{"formula": "Tl2Si2O5", "sg": "No. 150", "xc": "DFT-HSE06", "calculated band gap [eV]": 3.9}
{"formula": "HF + O=C(O)C(Cl)(Cl)Cl (235 °C, 20000 Pa)", "xc": "B3LYP-D3(BJ)", "remark": "the pressure is the additive's, beside 1,000 Pa of HF", "saddle point energy for additive-assisted oxide etching [eV]": 0.22}
{"formula": "Nb-doped MoS2 (10^20.7 cm⁻³) grown at 700 °C with an anion share of 0.6", "xc": "VASP (PBEsol with hybrid band edges)", "log10 p (cm^-3)": 20.70, "log₁₀(solubility/cm⁻³)": 20.24, "dopant supersaturation [eV]": 0.440}
{"formula": "VMo4B2As", "sg": "No. 140", "xc": "r²SCAN+rVV10", "cell volume per atom [Å3/atom]": 12}
{"formula": "Sc impurity in Al at 550 °C and −1.5 GPa", "xc": "Our DFT code (LDA)", "remark": "positive pressure is hydrostatic tension", "exchange barrier [eV]": 0.821, "attempt frequency ν0 [THz]": 6.40, "diffusion activation energy Q_solute [eV]": 1.75, "log₁₀ solute diffusivity (cm²/s)": -12.27}
{"formula": "Rh8Cu3Sn6(0001) surface", "sg": "No. 148", "xc": "DFT-r2SCAN", "Ead (intact CH4, r2SCAN) [eV]": -0.15}
{"formula": "mercury defect in Al12Ga20In4N36", "xc": "VASP (PBE)", "defect energy level relative to the valence band maximum [eV]": 0.4844, "hole capture barrier [eV]": 0.303, "deep-level transient spectroscopy (DLTS) peak temperature [K]": 273, "PL energy [eV]": 2.78}
{"formula": "TiOBr2", "sg": "C2", "case": "(20-1) surface", "xc": "r²SCAN+rVV10", "surface energy [J m⁻²]": 0.2}
{"formula": "SiO2 zeolite TON with 3 bridging CF2 groups", "xc": "r²SCAN-D4", "bulk modulus [GPa]": 27.1, "magnitude of the H2O adsorption energy [kJ mol⁻¹]": 38.6}
{"formula": "NdCuO2", "sg": "R-3m", "case": "compare: mixture", "xc": "DFT-PBEsol", "remark": "4f levels left out", "PBEsol equilibrium volume [Å3/atom]": 16.93, "PBEsol formation energy [eV atom⁻¹]": -2.236, "measured": "volume = 16.99 Å³/atom (diffraction)"}
{"formula": "Au2Bi", "sg": "No. 227", "xc": "DFT-PBE", "magnetic moment per atom [Bohr magnetons per atom]": 0.0}
{"formula": "TlAsO3", "sg": "No. 57", "xc": "DFT-HSE06", "calculated band gap [eV]": 3.7}
{"formula": "ZnSe with 42% MgSe, doped with 10^19.4 cm⁻³ N, grown at 300 °C with anion share 0.31 and 10^0 bar of hydrogen", "xc": "VASP (PBEsol with hybrid band edges)", "log10 p (cm^-3)": 8.601, "base-10 logarithm of the compensating charge per cubic centimeter": 12.57, "dopant supersaturation [eV]": 0.388}
{"formula": "Tb2NiIr", "sg": "No. 26", "xc": "DFT-r2SCAN", "formation enthalpy [eV atom⁻¹]": -0.7}
{"formula": "β-SrCN2", "xc": "DFT-r2SCAN", "formation enthalpy [eV atom⁻¹]": -1.0, "measured": "SrCN2 (phase not stated): formation enthalpy = -72.5 kcal/mol (298 K)"}
{"formula": "ErRhGe", "sg": "Pnma", "xc": "DFT-r2SCAN", "cell volume per atom [Å3/atom]": 18}
{"formula": "CaGaC3", "sg": "No. 191", "xc": "DFT-r2SCAN", "magnetic moment per atom [Bohr magnetons per atom]": 0.0}
{"formula": "Ra2ThO4", "sg": "No. 55", "xc": "DFT-r2SCAN", "magnetic moment per atom [Bohr magnetons per atom]": 0.0}
{"formula": "SrIr2Al2(0 0 1) surface", "sg": "No. 139", "xc": "DFT-r2SCAN", "surface energy [J m⁻²]": 1.4}
{"formula": "TlPb2O2Br", "sg": "Cmcm", "xc": "HSE06+D3", "formation enthalpy [eV atom⁻¹]": -0.9}
{"formula": "ZnO grown in a hydrogen ambient (10^0 bar, 1100 °C, anion share 0.8) with Li at a doping level of 10^15 cm⁻³ and given a post-growth anneal at 1025 °C", "xc": "Our DFT code (r²SCAN)", "remark": "hydrogen from H2 or its compound with the anion, whichever gives it the lower chemical potential", "300 K Fermi level [eV]": 0.293, "log₁₀(solubility/cm⁻³)": 20.86}
{"formula": "C11b WSi2(1 1 0) surface", "xc": "DFT-PBE", "vacuum work function [eV]": 4.3, "measured": "WSi2 (I4/mmm): work function = 4.62 eV"}
{"formula": "GeTe", "sg": "P63mc", "xc": "r²SCAN+rVV10", "formation enthalpy [eV atom⁻¹]": 0.0, "measured": "GeTe (R3m): formation enthalpy = -49.5 kJ/mol (powder, 298 K)"}
{"formula": "LiSe", "sg": "No. 225", "xc": "DFT-PBE", "magnetic moment per atom [Bohr magnetons per atom]": 0.0}